First-principles data

Q: What does PBE0@PBE give for TlCsI₂ (space group P-3m1)?
A: The computed VBM–CBM gap is 4.35 eV.

Task: estimate the DFT (LDA) result for Al₂GaIn₄P₇ (space group R3m).
Answer: cell volume per atom 22.9 Å^3/atom

Task: estimate the DFT-PBE result for alpha-PbO2-type GeO₂.
Answer: hole eff. mass (directional harmonic avg.) 0.819 m_e, Voigt–Reuss–Hill shear modulus 120.2 GPa, VRH Young's modulus 301.6 GPa, Poisson's ratio from the Hill-averaged bulk and shear moduli 0.254 and longitudinal sound velocity v_l (polycrystalline) 7.803 km/s
Experimentally, GeO2 (amorphous) has a shear modulus of 18 GPa and a longitudinal speed of sound of 3.61 km/s (290 K). Experimentally, GeO2 (amorphous, glass) has a Young's modulus of 43.3 GPa. Experimentally, GeO2 (amorphous, vitreous) has a Poisson's ratio of 0.19 (77 K).

Task: estimate the DFT-PBE result for a nanosheet of SbVTe₄ (uniaxial strain of -1.5% in the sheet plane, transverse to the shortest primitive vector) (remark: doubtful).
Answer: energy difference ΔE with respect to the unstrained lattice 1.507 meV per atom

Q: What does DFT-PBEsol give for Ga₂Co₆Mn₃Si (space group I4/mmm) (biaxially strained by +1% in the (001) plane)?
A: The magnetization M is 1.09 Bohr magnetons per atom.

Q: What does DFT-PBE give for t-ZrO₂?
A: The static dielectric constant ε_0 is 92.2.
When it is measured, the static permittivity is 26 (tetragonal, ceramic, 298 K, at 100 kHz).

Task: estimate the SevenNet-0 (machine-learned potential) result for SnNbPb₂O₆ (space group P4/mmm) (remark: without LO-TO splitting).
Answer: ω_max(Γ) 624 1/cm

Q: What does DFT-PBEsol give for a nanosheet of SnTe (uniaxial strain of +1.5% in the sheet plane, transverse to the shortest primitive vector, no Poisson relaxation) (remark: doubtful: the k-points may have missed a band edge, or a crossing of bands)?
A: The ionisation energy is 4.10 eV.

Task: estimate the DFT-PBEsol result for VTaO₅ (space group P2₁/m) (uniaxially strained by -3% along [100], zero transverse strain).
Answer: hole eff. mass (directional harmonic avg.) 2.146 m_e, energy difference ΔE with respect to the unstrained lattice 15.63 meV per atom and uniaxial stress σ (positive in tension) -14.02 GPa

Q: What does DFT-r2SCAN give for zinc blende MnAs?
A: The ΔE_f is -0.19 eV/atom.
Measurements on MnAs (P63/mmc) find a formation enthalpy of -56.9 kJ/mol, or -0.295 eV per atom.

Q: What does DFT-r2SCAN give for Pb₃La₅ (space group P6₃/mcm)?
A: The lattice parameter a is 9.585 Å, the lattice parameter c is 7.134 Å, the density is 7.699 g/cm^3 and the avg. NN distance r_NN is 3.329 Å.

Q: What does PBE+D3(BJ) give for wurtzite HgSe (space group P63mc)?
A: The Voigt–Reuss–Hill shear modulus is 11.95 GPa, the VRH Young's modulus is 33.09 GPa, the energy relative to zinc blende is 5.71 meV per atom, the Poisson's ratio from the Hill-averaged bulk and shear moduli is 0.385, the longitudinal sound velocity v_l (polycrystalline) is 2.848 km/s and the polycrystalline shear wave velocity is 1.231 km/s.
In experiments on HgSe (F-43m), the shear modulus is 14.8 GPa (isotropic average of measured elastic constants) and the Poisson's ratio is 0.361 (isotropic average of measured elastic constants).

Q: What does MACE-MPA-0+D3(BJ) (machine-learned potential) give for GaY₅N₆ (space group P-6m2)?
A: The lowest optical phonon frequency at Γ (imaginary shown as negative) is 87.54 1/cm.

Task: estimate the HSE06@PBE result for RbCs₂Ge₃I₉ (space group P-3m1).
Answer: computed direct band gap 1.011 eV

Q: What does DFT-PBEsol give for HfTi₂CN₂ (space group I4mm)?
A: The lattice parameter a is 3.069 Å, the lattice parameter c is 13.14 Å, the density is 8.434 g/cm^3, the avg. NN distance r_NN is 2.103 Å, the minimum distance from Hf to its nearest neighbors is 2.170 Å and the maximum distance from Hf to its first-shell neighbors is 2.229 Å.

Task: estimate the DFT-PBE result for GeSi₂N₄ (space group Pm) (biaxially strained by +2% in the (001) plane) (remark: doubtful).
Answer: energy difference ΔE with respect to the unstrained lattice 10.46 meV per atom